Calculated properties

| formula | symmetry | case | observed | method | remark | result |
|---|---|---|---|---|---|---|
| orthorhombic PtAl3 | Pnma, #62 | (010) surface plane, 11.5 Å film | - | r²SCAN+rVV10 | - | theoretical band gap 0.00 eV |
| Ta2WB2 | - | (100) thin film, about 12 Å thick (on the ordered crystal's own axes), with Mo for the outermost Ta | - | PBEsol | - | mean distance to the nearest neighbour 2.169 Å; height between the outermost atoms 10.73 Å; distance from a replaced site to the nearest atom of the rest of the film 2.278 Å |
| tetragonal Y5PtS4 | I4/mmm, #139 | - | - | PBEsol | - | density of states within about 0.4 eV of the Fermi level 0.506 states/eV per atom |
| spinel CdAl2O4 | - | - | formation enthalpy = -1917 kJ/mol (298 K, Kubaschewski's thermochemical tables) | HSE06 | - | formation energy -2.54 eV/atom |
| trigonal Ba2SrBi2 | P-3m1, #164 | - | - | MACE-MPA-0 (machine-learned potential) | - | shear modulus (Hill average) 5.82 GPa; Young's modulus (Hill average) 15.80 GPa; elastic constant C11 25.09 GPa; elastic constant C12 16.27 GPa; elastic constant C13 14.08 GPa; elastic constant C33 26.59 GPa |
| tetragonal FePt12In3 | P4/mmm, #123 | - | - | r²SCAN+rVV10 | - | density of states within about 0.4 eV of the Fermi level 0.624 states/eV per atom; spin polarisation near the Fermi level 3.24 %; largest spin moment on one atom 3.638 μB |
| Mg7In | C2/m | neutral In-on-Mg antisite (next to 12 Mg), 32-atom cell, In-rich | - | HSE06 | doubtful: it includes the strain energy of another functional's geometry | formation energy -0.42 eV |
| Sc4Pd2AuAg | R-3m | neutral Pd-on-Au antisite, 32-atom cell | - | r2SCAN | - | mean outward shift of the defect site's first shell of neighbours -0.026 Å; largest shift of a host atom 0.027 Å |
| tetragonal BaCaMn2O5 | P4/mmm, #123 | neutral Mn monovacancy, 36-atom cell, from the pure elements | - | PBEsol | not the ground state | formation energy 2.10 eV |
| trigonal BaAlSnH | P3m1, #156 | (11-20) surface plane, 11.4 Å film | - | r2SCAN | - | electron affinity 3.31 eV |
| AgCu2AuSn2 | C2/c | Hg substituting for Ag, 1 in 6 | - | rVV10 | - | density of states within about 0.4 eV of the Fermi level 0.332 states/eV per atom |
| monoclinic In4Ga3N7 | Cm, #8 | substitutional C impurity at the N site (site 6 of 7), 1 in 21 | - | HSE06 | - | theoretical widest gap near the Fermi level 0.643 eV; theoretical gap between filled and empty levels 0.000 eV |
| monoclinic Hg5SSeTe3 | Cm, #8 | substitutional Bi impurity at the Te site (site 3 of 3), 1 in 9 | - | r2SCAN | doubtful: it includes the strain energy of another functional's geometry | substitution energy 1.26 eV |
| trigonal NbWTe4 | P-3m1, #164 | substitutional Ta impurity at the W site, 1 in 6 | - | LDA | - | density of states within about 0.4 eV of the Fermi level 0.591 states/eV per atom |
| trirutile-type MgBi2O6 | - | (001) surface plane, 14.7 Å film | - | r2SCAN | - | electron affinity 6.42 eV |
| Sr2PdIn2 | - | (001) thin film, about 11 Å thick (on the ordered crystal's own axes), with Sn for the outermost In | - | HSE06 | - | work function 3.29 eV |
| BaVS3 | - | (110) thin film, about 11 Å thick, with Se for the outermost S | - | PBEsol | - | magnetic moment 0.09 μB/atom |
| ZnMoF6 | C2/m | sheet, 1 layer | - | r²SCAN+rVV10 | - | magnetic moment 0.25 μB/atom |
| tetragonal ZrMoN | P4/nmm, #129 | (100) surface plane, 4.8 Å film | - | r2SCAN | - | surface energy 3.12 J/m2 |
| monoclinic B8PAs6Sb | Cm, #8 | neutral As monovacancy (site 4 of 6), 32-atom cell | - | LDA | doubtful: the moment doesn't fit the electron count, so bands are partly filled on this k-mesh | theoretical gap between filled and empty levels 0.000 eV |
| cubic Ti6PdAu | Pm-3, #200 | substitutional Pt impurity at the Pd site, 1 in 4 | - | HSE06 | doubtful: it includes the strain energy of another functional's geometry | substitution energy -1.40 eV |
| monoclinic Sc5S2 | C2/c, #15 | - | - | MACE-MPA-0 (machine-learned potential) | - | volume 20.1 Å³/atom |
| TaNi4Al5 | P4/mmm | (110) surface, 4.0 Å film | - | r²SCAN+rVV10 | doubtful: it includes the strain energy of another functional's geometry | surface energy 2.10 J/m2 |
| ZrCo2Ni4 | - | (101) film, about 11 Å thick (on the ordered crystal's own axes), with Pt for the outermost Ni | - | r2SCAN | doubtful | work function 5.09 eV |